ZnAl2O4 spinel in Fd-3m, No. 227, molybdenum-on-aluminum substitution, 1 in 8; r2SCANh; calculated largest spacing between adjacent energy levels near the Fermi level 2.780 eV; calculated occupied-unoccupied gap 2.780 eV; total magnetization of the cell 3 μB; maximum spin magnetic moment on a single atom 1.926 μB
ScIn3Al4N8 in P3m1; PBEsol+SOC; calculated largest spacing between adjacent energy levels near the Fermi level 0.795 eV; calculated occupied-unoccupied gap 0.795 eV
In2AlP3 in C2221, neutral P-on-Al antisite, 24-atom cell; HSE06; calculated largest spacing between adjacent energy levels near the Fermi level 0.718 eV; calculated occupied-unoccupied gap 0.000 eV
hexagonal YGaO3 in P63cm, Re substituting for Ga, 1 in 6; HSE06 (remark: doubtful: the moment doesn't fit the electron count, so bands are partly filled on this k-mesh); calculated largest spacing between adjacent energy levels near the Fermi level 1.886 eV; calculated occupied-unoccupied gap 0.000 eV; total magnetization of the cell 3 μB; maximum spin magnetic moment on a single atom 2.598 μB
anticotunnite Li2O, palladium-on-lithium substitution (3-fold site), 6.25% Pd; DD-r2SCANH (remark: doubtful); calculated largest spacing between adjacent energy levels near the Fermi level 5.061 eV [measured: undoped Li2O (Fm-3m): band gap = 8.0 eV]
Bi2 O5 Si1 in Cmc21, No. 36; HSE06; calculated largest spacing between adjacent energy levels near the Fermi level 4.066 eV; calculated occupied-unoccupied gap 4.066 eV
Ca2 O4 Ti1 in Fddd, No. 70, neutral oxygen vacancy defect, 28-atom cell; DD-PBE0; calculated largest spacing between adjacent energy levels near the Fermi level 3.470 eV; calculated occupied-unoccupied gap 3.167 eV
Ga1 In1 P1 Sb1 in I212121, No. 24; PBEsol; calculated largest spacing between adjacent energy levels near the Fermi level 0.250 eV; calculated occupied-unoccupied gap 0.250 eV
ZnTe in F-43m, Cl substituting for Te, 12.5% Cl; HSE06; calculated largest spacing between adjacent energy levels near the Fermi level 1.251 eV; calculated occupied-unoccupied gap 0.000 eV [measured: undoped ZnTe (F-43m): band gap = 2.2 eV (approximate)]
alpha-TeO2, tantalum-on-tellurium substitution, 1 in 8; HSE06 (remark: doubtful: a missing or small moment may come from starting with too little spin, or none); calculated largest spacing between adjacent energy levels near the Fermi level 2.863 eV; calculated occupied-unoccupied gap 0.000 eV [measured: undoped TeO2 (α, P41212): optical gap = 3.75 eV]
Ga6AsSb5 in R3; HSE06; calculated largest spacing between adjacent energy levels near the Fermi level 0.505 eV; calculated occupied-unoccupied gap 0.505 eV
VS2N3Cl2 in P-1, P substituting for N (next to 1 S and 1 V), 8.33% P; DD-r2SCANH; calculated largest spacing between adjacent energy levels near the Fermi level 1.616 eV; calculated occupied-unoccupied gap 1.616 eV